DFT results

The point defect V_Hf^0 (site 2 of 4) in Hf4SSe9Ta [#1] (periodic cell with 30 atoms) was studied in r2SCAN+D3(BJ) (remark: doubtful: the cell, or its vacuum, may be too small for this result), where its mean outward shift of the defect site's first shell of neighbours equals 0.115 Å and its largest shift of a host atom equals 0.675 Å.

NbRu6V2Zn3 [#71] was studied in DFT-PBEsol, where its formation energy equals -0.21 eV/atom.

Within DFT-PBEsol, the point defect N_i^0 in MnPPt5 [#123] (28-atom supercell, referenced to the pure elements) is found to have a formation energy of 2.43 eV.

Within DFT-r2SCAN, the (11-20) surface of ordered AlP0.5As0.5 [#166] (9.0 Å thick) is found to have a work function of 4.74 eV.

The point defect Ti_Zr (site 2 of 2) in C5Ta2WZr2 [#8] (1 of 6 replaced) was studied in DFT-r2SCAN, where its density of states within about 0.4 eV of the Fermi level equals 0.289 states/eV per atom.

Within PET-OMat-S (machine-learned potential), the point defect Se_S^0 (site 1 of 9) in a sheet of ordered W0.4Mo0.6S1.8Se0.2 (30-atom supercell, referenced to the pure elements) is found to have a formation energy of 0.34 eV.

Within DFT-r2SCAN, Ge substituting for P (site 2 of 2) in Al3PSb2 [P3m1] (1 in 8) is found to have a lattice constant a of 4.196 Å, a lattice constant c of 20.80 Å, a mean distance from the doped site to its 4 nearest neighbours of 2.481 Å and a change in volume per atom of 0.416 %.

The (010) surface of Au8CuGe2 [#12] (5.3 Å thick) was studied in DFT-PBEsol, where its surface energy equals 0.93 J/m2.

ordered Zr2Ta0.5Nb0.5Si2 [#83] was studied in DFT-HSE06, where its calculated band gap equals 0.00 eV.

Within WC, the (100) surface of Rh8V [#139] (8.0 Å thick) is found to have a density of states within about 0.2 eV of the Fermi level of 1.231 states/eV per atom.

Within MS1, the (100) surface of AlBCu2S4 [#82] (12.7 Å thick) (remark: doubtful: the cells may differ in a second way, such as a distortion that only some of them made, so their differences needn't come from the stated change) is found to have an ionization energy of 5.84 eV.

Within HISS, the (010) surface of ordered Mg0.25Cd0.25Zn0.5Se [#8] (6.2 Å thick) is found to have an electron affinity of 3.37 eV.

Within DFT (LDA), the (010) surface of CMo2NTi2 [#44] (8.4 Å thick) is found to have a density of states within about 0.2 eV of the Fermi level of 0.819 states/eV per atom.

Hf2Si [#140] was studied in HISS, where its density of states within about 0.4 eV of the Fermi level equals 0.273 states/eV per atom.

Within WC, La substituting for Sc in YScO3 [Pnma] (25% La) is found to have a calculated widest gap near the Fermi level of 3.983 eV and a calculated gap between filled and empty levels of 3.983 eV. Measurements on YScO3 (amorphous) find a band gap of 6.0 eV (film).

A two-dimensional (2D) nanosheet of B2F2O3Sn [#157] (1 layer thick) was studied in optB86b-vdW, where its calculated band gap equals 4.13 eV. As measured, bulk B2F2O3Sn (P31m) has a band gap of 5.1 eV (powder, UV-vis reflectance).

Within DFT-PBEsol, the point defect Pb_Mg in MgRh2 [#227] (doped with 12.5% lead) is found to have a density of states within about 0.4 eV of the Fermi level of 1.072 states/eV per atom.

Within DFT-r2SCAN, a thin (100)-oriented layer of B2Fe4Nb (thickness t ≈ 8 Å (ordered-cell indices), Co substitution at the outermost Fe sites) is found to have a net magnetic moment of 1.15 μB/atom.

The point defect Ar_i^0 in BiIrSc [#216] (periodic cell with 24 atoms) was studied in TPSS, where its density of states within about 0.4 eV of the Fermi level equals 0.731 states/eV per atom.

V substituting for Mo in Ta2WMo [Fm-3m] (1 in 8) was studied in MACE-MPA-0 (machine-learned potential), where its substitution energy equals 0.24 eV.

The point defect Sn_i^0 in Pt9SbSn2 [#123] (periodic cell with 24 atoms) was studied in DFT-PBEsol, where its density of states within about 0.4 eV of the Fermi level equals 0.582 states/eV per atom.

Ge6Ta2W [#21] was studied in DFT-PBEsol, where its elastic Debye temperature equals 422.5 K.

The (001) surface of NbSnTi2 [#63] (7.1 Å thick) was studied in MS-B86bl, where its density of states within about 0.2 eV of the Fermi level equals 1.216 states/eV per atom.

Within SevenNet-l3i5 (machine-learned potential), GeLaNi2Sb [#129] is found to have a volume of 18.9 Å³/atom.